Simulation summary

| Formula | Symmetry | Case | Functional | Volume [Å³ per atom] | experiment |
|---|---|---|---|---|---|
| LiAuTe | Fddd, orthorhombic | +1.5% uniaxial strain along [010] | PET-OMAD-S (machine-learned potential) | 25.5 | - |
| CrNbS2Se2 | P3m1, trigonal | - | rev-vdW-DF2 | 18.9 | - |
| Pb2ZnTe3 | I4/mmm, tetragonal | at 1 GPa | PET-MAD-S 1.6 (machine-learned potential) | 31.0 | - |
| WMo3C4 | Pmm2, orthorhombic | +0.8% biaxial strain in the (001) plane | DFT (PBE) | 10.6 | - |
| MnFe2 | P-3m1, trigonal | +1.5% biaxial strain in the (10-10) plane | MEAM (force field) | 12.2 | - |
| InGaPAs | P3m1, trigonal | at 2 GPa | PET-OMAD-S (machine-learned potential) | 23.4 | - |
| TiSi2 | Fm-3m | - | LDA+SOC | 16.5 | TiSi2 (Fddd): volume 14.14 Å³/atom (diffraction) |
| wurtzite InAs | P63mc | +0.5% biaxial strain in the (0001) plane | r2SCAN meta-GGA | 28.7 | unstrained InAs (F-43m): volume 27.79 Å³/atom (diffraction) |